Computed values

CdCsLaSe₃ (Cmcm, orthorhombic); DFT-r2SCAN; atomic volume: 34.6 Å^3/atom
PSc₅Te₄ (Immm, orthorhombic); DFT-PBEsol; atomic volume: 23.1 Å^3/atom
C₆Ge₆Si₃Sn (Pm, monoclinic), (001) biaxial strain, ε = +1%; DFT-PBEsol; atomic volume: 14.2 Å^3/atom
AgPdSn₄ (P4/mmm, tetragonal); SCAN+rVV10; atomic volume: 23.5 Å^3/atom
NbPdTaTe₆ (Cm, monoclinic); rVV10; atomic volume: 28.4 Å^3/atom
Cu₂GaInO₄ (R-3m, rhombohedral); DFT-r2SCAN; atomic volume: 12.3 Å^3/atom
S₃Sb₂ (P2₁/m, monoclinic); MACE-MPA-0 (machine-learned potential); atomic volume: 29.2 Å^3/atom [observed: S3Sb2 (Pnma): volume 24.41 Å³/atom (diffraction)]
C12H7NO3 (P-1), at 2 GPa; r2SCAN+D3(BJ); atomic volume: 8.7 Å^3/atom [observed: C12H7NO3 (P-1) at ambient pressure: volume 10.20 Å³/atom (293 K, diffraction)]
O₆Pt₃Tc (Cmmm, orthorhombic), (010) biaxial strain, ε = -1.5%; DFT-r2SCAN; atomic volume: 11.1 Å^3/atom
AgCu₄ (I4/m, tetragonal); DFT-PBEsol; atomic volume: 12.5 Å^3/atom
La₂NiS₄ (Fmmm, orthorhombic); DFT-HSE06; atomic volume: 21.6 Å^3/atom
LaPdSi₂ (Cmcm, orthorhombic); PET-OMAD-S (machine-learned potential); atomic volume: 19.1 Å^3/atom
C₂₀H₁₆Br₂ (P-1, triclinic), at 3 gigapascals; r2SCAN+D3(BJ); atomic volume: 8.8 Å^3/atom [observed: C20H16Br2 (P-1) at ambient pressure: volume 10.60 Å³/atom (133 K, diffraction)]
LaMnP₂V (I-4m2, tetragonal); rVV10 (remark: doubtful); atomic volume: 17.8 Å^3/atom
CaLi₂Pb₂Y (P-3m1, trigonal); DFT-HSE06; atomic volume: 25.1 Å^3/atom
CoN (P-6m2, hexagonal); MACE-MPA-0 (machine-learned potential); atomic volume: 7.8 Å^3/atom
HfO₆Sr₂Ti (P4/mmm, tetragonal), at 10 gigapascals; DFT (LDA); atomic volume: 11.9 Å^3/atom
CSc₂ (P-3m1, trigonal), (0001) biaxial strain, ε = -2.25%; DFT-r2SCAN; atomic volume: 17.3 Å^3/atom
CuHfMnRh (P-42m, tetragonal); PET-OMat-S (machine-learned potential); atomic volume: 15.5 Å^3/atom
Zn3S2Se (P63mc), at 2 GPa; MACE-MPA-0 (machine-learned potential); atomic volume: 20.8 Å^3/atom
Ag₃Co₅ (Pmm2, orthorhombic); EAM (force field); atomic volume: 13.6 Å^3/atom
GaIn₂Se₂Te (Cm, monoclinic), uniaxial strain ε = -3% along [100]; PET-OMat-S+D3(BJ) (machine-learned potential); atomic volume: 29.2 Å^3/atom
FeMgPdPt (Pmma, orthorhombic), Pmma ordered phase, 75% dissimilar pairs; DFT-r2SCAN; atomic volume: 14.7 Å^3/atom
PtSe₆Ti₂ (C2/m, monoclinic); vdW-DF-C09; atomic volume: 22.0 Å^3/atom
BiCl₆Cs (R-3m, rhombohedral); DFT-PBEsol; atomic volume: 33.9 Å^3/atom
AgAl₄Cu₂ (R-3m, rhombohedral); DFT-HSE06; atomic volume: 16.9 Å^3/atom
Co₃Ni₅ (I-4m2, tetragonal); DFT-PBEsol; atomic volume: 10.4 Å^3/atom
Ni5PtSi3 (Amm2); MACE-MPA-0 (machine-learned potential); atomic volume: 12.0 Å^3/atom
As₄La₃P₂Y₃ (C2, monoclinic); DFT-PBEsol; atomic volume: 25.5 Å^3/atom
AlMgNi₂ (P6₃/mmc, hexagonal); DFT (LDA); atomic volume: 13.2 Å^3/atom
Al₅PdTb (P4/mmm, tetragonal); PET-OMat-S (machine-learned potential); atomic volume: 18.5 Å^3/atom
BaGe₂Sm (Cmcm, orthorhombic); DFT-PBEsol; atomic volume: 28.3 Å^3/atom